D019 WIr3 (P63/mmc), (10-11) surface, 16.1 Å film
functional: r2SCAN-L
electron work function: 4.83 eV

Nb13W3 (Amm2), neutral point defect Va_Nb (site 2 of 7), 32-atom cell, Nb-rich growth conditions
functional: r2SCAN+SOC
remark: doubtful: it includes the strain energy of another functional's geometry
defect formation enthalpy ΔHf: 3.04 eV

BaZn2Si2 (I4/mmm)
functional: DFT (r2SCAN)
a-axis length: 4.495 Å
lattice parameter c: 10.11 Å
experimental value: a = 4.5, c = 10.2 Å

TiNbMoZn (P4mm), (110) surface, 4.6 Å film
functional: DFT-LDA
electron work function: 4.15 eV

Sc4FeRh3 (I4/mmm)
functional: PET-OMat-S (machine-learned potential)
lowest optical-branch frequency at the BZ center (negative for an imaginary mode): 132.5 1/cm

RuPt9Pd2 (P4/mmm), point defect Au_Pt (site 1 of 4), 1 out of 18
functional: TM
mean density of states in a window of roughly ±0.4 eV centred on EF: 1.415 states/eV per atom

ordered HfS1.5Se0.5 (Pm), 2D sheet, 1L nanosheet
functional: HSE06+D3
theoretical minimum direct energy gap: 1.734 eV
harmonic average of the effective mass of holes over crystal directions: 0.240 m_0

Ca2MnFe3C4 (C2)
functional: PET-OMat-S (machine-learned potential)
modulus of rigidity (Hill average): 84.81 GPa
Hill-averaged Young's modulus: 220.9 GPa
highest zone-center phonon frequency of the computed cell: 778.9 1/cm
ΔH_mix relative to CaFe2C2 (Fddd) and CaMn2C2 (Fddd): -0.079 meV per atom
ν_VRH: 0.302
polycrystalline longitudinal sound velocity: 7.625 km s⁻¹

Ta6AlGe (Pm-3)
functional: TM
mean density of states in a window of roughly ±0.4 eV centred on EF: 1.057 states/eV per atom

NiAs-type CoSb (P6_3/mmc), (11-20) face, 3.8 Å slab
functional: DFT (PBEsol)
net magnetic moment μ: 0.20 μB per atom

Ba2MnAs2O8 (P-1)
functional: DFT (r2SCAN)
theoretical maximum gap around the Fermi energy: 2.024 eV
theoretical energy gap between occupied and unoccupied states: 2.024 eV

HfTaSSe3 (Pm), 2D sheet, 1L nanosheet
functional: r2SCAN+D3(BJ)
formation energy per atom: -1.20 eV per atom

MnAgCuAl (F-43m)
functional: DFT-LDA
remark: doubtful
mean density of states in a window of roughly ±0.4 eV centred on EF: 0.378 states/eV per atom
spin polarization near EF: -21.74 %

UNi4In (F-43m), point defect Pb_In, 1 out of 4
functional: PET-OMat-S (machine-learned potential)
ΔE_sub: 0.85 eV

Tl2CdGeS4 (I-42m), (001) face, 13.0 Å slab
functional: SevenNet-l3i5 (machine-learned potential)
surface formation energy: 0.53 J m⁻²

CuSiO3 (Pmma), Li substituting for Si, 12.5% Li
functional: r2SCAN+D3(BJ)-ATM
remark: not the ground state
total spin moment per cell: 7 μ_B
maximum site-projected spin moment: 0.751 μ_B

CdInPS (R3m)
functional: hybrid DFT (HSE06)
theoretical Eg: 1.56 eV

Cs12Pt6CP11 (P1)
functional: B3LYP
theoretical maximum gap around the Fermi energy: 1.190 eV
theoretical energy gap between occupied and unoccupied states: 1.190 eV
maximum site-projected spin moment: 0.225 μ_B

LiBrF4 (I-4)
functional: AM05
mean electronic dielectric constant ε∞: 2.153
n_avg (long-wavelength limit, mean over directions): 1.467

LaTa2Fe3 (P4/mmm), (110) face, 6.4 Å slab
functional: HISS
mean density of states in a window of roughly ±0.2 eV centred on EF: 0.460 states/eV per atom
spin polarization near EF: 7.33 %
maximum site-projected spin moment: 3.010 μ_B

SnZnSSe (P3m1), 2D sheet, thickness of 3 layers
functional: DFT-LDA
remark: doubtful
electron affinity (EA): 4.25 eV

Sc3Ru2Al (P4/mmm), (110) face, 6.9 Å slab
functional: hybrid DFT (HSE06)
mean density of states in a window of roughly ±0.2 eV centred on EF: 0.543 states/eV per atom

UIr3B2 (P6/mmm), point defect Fe_Ir, 1 out of 18
functional: DFT (r2SCAN)
remark: doubtful: it includes the strain energy of another functional's geometry
ΔE_sub: 0.84 eV

Pd2Ge (I4/mmm)
functional: HSEsol
mean density of states in a window of roughly ±0.4 eV centred on EF: 0.268 states/eV per atom

Al8Si (I4/mmm)
functional: HSEsol
mean density of states in a window of roughly ±0.4 eV centred on EF: 0.363 states/eV per atom

MgCd2ZnTe4 (P-42m)
functional: DFT-LDA
remark: doubtful: it includes the strain energy of another functional's geometry
formation energy per atom: -0.46 eV per atom

1T-TiSe2, point defect Si_Se, 1 out of 18
functional: rev-vdW-DF2
mean density of states in a window of roughly ±0.4 eV centred on EF: 0.431 states/eV per atom

SmNi2B2C (I4/mmm)
functional: DFT (PBEsol)
a-axis length: 3.596 Å
lattice parameter c: 10.06 Å
D_calc: 7.699 g/cm^3
average nearest-neighbor distance: 1.857 Å
minimum interatomic distance: 1.486 Å
experimental value: a = 3.62 Å (298 K)

BaHfN2 (P4/nmm), point defect Ta_Hf, 1 out of 8
functional: hybrid DFT (HSE06)
remark: doubtful: the k-mesh, or the interpolation on it, may be too coarse
theoretical maximum gap around the Fermi energy: 1.767 eV
total spin moment per cell: 0.000 μ_B
maximum site-projected spin moment: 0.000 μ_B
experimental value: undoped BaHfN2 (P4/nmm): band gap = 2.17 eV (polycrystal, optical absorption edge)

Mn2Pd5Sb (Pbam)
functional: DFT (PBEsol)
a-axis length: 5.489 Å
b: 10.86 Å
lattice parameter c: 4.077 Å

NbFeIrNi (Pmmm), point defect Li_Ni, 1 out of 8
functional: r2SCAN+rVV10
remark: doubtful: it includes the strain energy of another functional's geometry
ΔE_sub: 1.17 eV

ordered Ga1.5Al0.5NP (R3m)
functional: DFT-LDA
mean density of states in a window of roughly ±0.4 eV centred on EF: 0.081 states/eV per atom